Calculated properties

Cs₄Ag₂SbBi (Amm2) by PET-MAD-S 1.6 (machine-learned potential) -> volume 42.9 Å3/atom
Pt by PBE+rVV10L -> volume 15.5 Å3/atom; vs experiment: volume 15.08 Å³/atom (diffraction)